DFT results

A film with its surfaces parallel to the (110) planes of Y5RuCu4 (around 7 Å in thickness) was studied in HSEsol, where its calculated electronic band gap equals 0.00 eV.
A substitutional silicon impurity at the oxygen site in 3R-CuInO2 (substituted fraction x = 1/26) was studied in PBE0, where its calculated widest gap in the density of states around E_F equals 2.175 eV, its calculated E_LUMO − E_HOMO equals 2.175 eV, its total spin magnetic moment of the cell equals 2 Bohr magnetons and its maximum spin magnetic moment on a single atom equals 0.381 Bohr magnetons.
Within SevenNet-0 (machine-learned potential), La2PtSi2 (No. 12) is found to have a V/N of 23.8 Å³/atom.
A 2D sheet of TaCoTe2 (No. 14) (1-layer) was studied in DFT (LDA), where its workfunction equals 4.56 eV.
Sn substituting for Nb in KNaLaNbO5 (P4/nmm) (1 in 4) was studied in r2SCAN+D3(BJ)-ATM, where its total spin magnetic moment of the cell equals 1 Bohr magnetons and its maximum spin magnetic moment on a single atom equals 0.119 Bohr magnetons.
Within HSE12, MoVS4 (No. 8) is found to have a calculated electronic band gap of 0.00 eV.
The (100) face of ScNbSi (No. 129) (film thickness 9.6 Å) was studied in DFT (r2SCAN), where its specific surface energy equals 2.07 J/m².
Cs substituting for K in KAg2AlF6 (R-3) (1 in 4) was studied in PET-OMat-S (machine-learned potential), where its substitution energy E_sub equals 0.35 eV.
Within rVV10, IrPS3Se (C2/m) (remark: without LO-TO splitting) is found to have a highest phonon wavenumber at q = 0 (without LO–TO splitting) of 532 cm⁻¹.
Within EAM (force field), the (100) face of MgTiNi (No. 129) (film thickness 7.5 Å) is found to have a specific surface energy of 1.11 J/m².
Within PET-OMat-S+D3(BJ) (machine-learned potential), the (11-20) surface of InGa4P4As (R3m) (3.9 Å film) is found to have a specific surface energy of 0.74 J/m².
Within DFT (LDA), the (010) face of YHOSe (No. 11) (film thickness 11.8 Å) is found to have an IP of 5.08 eV.
A substitutional niobium impurity at the vanadium site in Ti3VC2P2 (No. 156) (substituted fraction x = 1/4) was studied in SevenNet-l3i5 (machine-learned potential), where its substitution energy E_sub equals 0.46 eV.
TaAu5 (No. 38) was studied in DFT (PBEsol), where its lattice parameter a equals 4.782 Å, its lattice parameter b equals 2.816 Å, its cell length c equals 15.15 Å, its mass density equals 18.98 g/cm³, its mean NN distance equals 2.816 Å and its shortest interatomic distance d_min equals 2.816 Å.
Within DFT (r2SCAN), Ge substituting for Si in 2H-SiC (P63mc) (1 in 24) is found to have an energy at which optical absorption first reaches 10 per micrometre of 5.331 eV, a reflectance at 589 nm of 20.46 %, a n at 589 nm of 2.652, a k (589 nm) of 0.000, a n at 193 nm of 4.317 and a k (193 nm) of 1.442.
Within r2SCAN+D3(BJ), the (101) face of Y2ScIn2 (No. 127) (film thickness 7.6 Å) is found to have a D(E) averaged from about 0.2 eV below to about 0.2 eV above E_F of 1.061 states/eV per atom.
Within DFT (PBEsol), the (010) face of Zn5SSe2Te2 (No. 8) (film thickness 6.1 Å) is found to have an electron affinity (EA) of 3.76 eV.
RuSb (No. 62) was studied in hybrid DFT (HSE06), where its calculated electronic band gap equals 0.00 eV. When RuSb (Pnma) is measured, the band gap is 0 eV (a metal, no gap).
Within DFT (r2SCAN), HfNb2Sn (No. 11) is found to have a lattice parameter a of 4.293 Å, a lattice parameter b of 3.698 Å, a cell length c of 10.40 Å, a mass density of 9.915 g/cm³, a mean NN distance of 2.858 Å and a β (conventional cell) of 101.6 degrees.
Within DFT (PBEsol), RuZnCd5 (No. 71) is found to have a D(E) averaged from about 0.4 eV below to about 0.4 eV above E_F of 0.411 states/eV per atom, a Hill-averaged shear modulus G_H of 38.26 GPa, a VRH Young's modulus of 101.0 GPa, a maximum zone-centre phonon frequency ω_max of the modelled cell of 209.6 cm⁻¹, a VRH Poisson's ratio of 0.321 and a polycrystalline longitudinal sound velocity of 4.012 km s⁻¹.
AlGa4N3As2 (No. 1) was studied in DFT (PBEsol), where its energy of mixing ΔE_mix (reference states: Al5N3As2 and Ga5N3As2, both in space group C2) equals -18.89 meV per atom.
Within DFT (r2SCAN), Mo8P5 (Pm) is found to have a D(E) averaged from about 0.4 eV below to about 0.4 eV above E_F of 0.529 states/eV per atom.
The (100) surface of ScZrTaO6 (P42nm) (9.6 Å film) was studied in WC (remark: doubtful: it includes the strain energy of another functional's geometry), where its specific surface energy equals 1.25 J/m².
A 2D sheet of HfTaSe (No. 129) (2 ML) was studied in HSE06+D3(BJ), where its D(E) averaged from about 0.2 eV below to about 0.2 eV above E_F equals 0.462 states/eV per atom.
Within RS-DDH, CsRbMgMnF6 (No. 47) is found to have a net magnetic moment μ of 0.50 μB per atom.
The (10-11) face of hcp Ru (No. 194) (film thickness 6.1 Å) was studied in hybrid DFT (HSE06), where its calculated electronic band gap equals 0.00 eV. When bulk Ru (hexagonal, P63/mmc) is measured, the band gap is 0 eV (a metal, no gap).
Within MACE-MPA-0 (machine-learned potential), Tl2InN3O6 (No. 5) is found to have a heat of formation of -0.55 eV/atom.
A neutral Au-on-Ge antisite (site 1 of 2) in Y8AuGe5 (I-4) (28-atom cell) was studied in BEEF-vdW, where its D(E) averaged from about 0.4 eV below to about 0.4 eV above E_F equals 0.728 states/eV per atom.
The (11-20) face of AuCrTe2 (No. 166) (film thickness 7.9 Å) was studied in DFT (PBEsol), where its specific surface energy equals 0.44 J/m².
Within MACE-MPA-0+D3(BJ) (machine-learned potential), MgPb2I6 (No. 12) is found to have a Hill-averaged shear modulus G_H of 6.00 GPa, a VRH Young's modulus of 15.82 GPa and a VRH Poisson's ratio of 0.318.
A 2D sheet of InSe3 (No. 1) (1-layer) was studied in HISS, where its calculated electronic band gap equals 2.25 eV.
Within HSEsol, the (110) face of CrMnAl2 (No. 99) (film thickness 4.1 Å) (remark: doubtful: it includes the strain energy of another functional's geometry) is found to have a specific surface energy of 0.84 J/m².